Computed values

| formula | space group | case | method | remark | result | experiment |
|---|---|---|---|---|---|---|
| ferrous iodide (FeI2) | - | two-dimensional crystal, uniaxially strained by +1% along a shortest lattice vector | PBEsol | - | mean distance to the closest neighbouring atom 2.763 Å; thickness t measured between outermost atomic centres 3.198 Å; shortest center-to-vertex distance in the Fe coordination polyhedron 2.763 Å; distance from Fe to its farthest first-shell neighbor 2.774 Å; in-plane lateral strain -0.229 % | - |
| In6TeO12 | R-3 | - | SCAN | - | heat of formation -1.75 eV/atom | - |
| TaHf3Si3Ge | Pm | - | PBEsol | doubtful: the cells may differ in a second way, such as a distortion that only some of them made, so their differences needn't come from the stated change | heat of formation -0.73 eV/atom | - |
| Mg2SnSiN4 | I-4 | at 8 GPa | GW (G0W0@PBE) | - | calculated lowest direct band-gap energy E_dir 4.084 eV | - |
| AlGa2N3 | Imm2 | at 8 GPa | r2SCAN | - | calculated lowest direct band-gap energy E_dir 3.204 eV | AlGa2N3 (alloy, P63mc): band gap 4.09 eV (film, photoluminescence peak) |
| rock-salt strontium sulphide | - | - | LDA | - | V/N 25.7 A^3/atom | volume 27.26 Å³/atom (diffraction) |
| GaS | R3m | - | PBEsol+D3(BJ) | - | hole effective mass (harmonic mean over directions) 0.342 m_0 | - |
| Pb3ZrTi2O9 | P4mm | -2% biaxial strain in the (001) plane | PBEsol | - | a 3.874 Å; lattice parameter c 13.23 Å; crystallographic density D_x 7.965 g/cm^3; mean distance to the closest neighbouring atom 2.026 Å; shortest center-to-vertex distance in the Zr coordination polyhedron 1.957 Å; distance from Zr to its farthest first-shell neighbor 2.036 Å | - |
| SnO | - | sheet | PBE | - | EA 2.87 eV | - |
| Ti8Al4CN3 | P-3m1 | - | LAK | - | density of electronic states g(E) within roughly 0.4 eV on either side of the Fermi level 0.411 states/eV per atom | - |
| LaCo9P4 | I4/mcm | - | PBE | - | V/N 12.1 A^3/atom | - |
| Hf4CN2 | I-4m2 | -1.6% biaxial strain in the (100) plane | PBEsol | doubtful | E_strained − E_unstrained 8.817 meV/atom | - |
| titanium monosilicide (TiSi) | Cmmm | +4.5% (001) biaxial strain | optB88-vdW | without LO-TO splitting | top zone-centre optical mode 336 1/cm | - |
| ordered Ge0.25Si0.75 | P-4m2 | - | PBEsol | - | frequency of the lowest Γ-point optical mode (negative values denote imaginary frequencies) 116.5 1/cm | - |
| Pt3AlPb2I2 | Imm2 | - | r2SCAN+rVV10 | - | density of electronic states g(E) within roughly 0.2 eV on either side of the Fermi level 0.361 states/eV per atom | - |
| ordered Ge2.5Si0.5N4 | Pm | - | PBEsol | - | calculated E_gap 2.37 eV | - |
| YCd4PO4 | P4/mmm | - | PBE | - | frequency of the lowest Γ-point optical mode (negative values denote imaginary frequencies) 55.04 1/cm | - |
| ordered Ge0.2Si0.8C | P3m1 | - | PBE+D2 | - | calculated lowest direct band-gap energy E_dir 2.861 eV | - |
| ordered Sn0.5Ge2.5V2 | I-4 | - | PET-OMAD-S (machine-learned potential) | without LO-TO splitting | top zone-centre optical mode 319 1/cm | - |
| Sb2B3N5 | Fmm2 | - | r2SCAN+rVV10 | - | density of electronic states g(E) within roughly 0.2 eV on either side of the Fermi level 0.269 states/eV per atom | - |
| LaYAl2O6 | R32 | (0001) in-plane biaxial strain of -2.4%, no out-of-plane cell relaxation | HSE06@PBE | - | calculated lowest direct band-gap energy E_dir 6.552 eV | - |
| NaZnP | P4/nmm | uniaxially strained by -1.5% along [001] | PBE+D3 | - | V/N 18.1 A^3/atom | - |
| CdZn3Se2Te2 | Pm | -2.4% (001) biaxial strain | PBEsol | - | V/N 25.7 A^3/atom | - |
| SrPb3 | Pm-3m | +2% (111) biaxial strain | r2SCAN | - | density of electronic states g(E) within roughly 0.2 eV on either side of the Fermi level 0.347 states/eV per atom; E_strained − E_unstrained 5.618 meV/atom; mean in-plane normal stress in the tension-positive convention 1.388 GPa | - |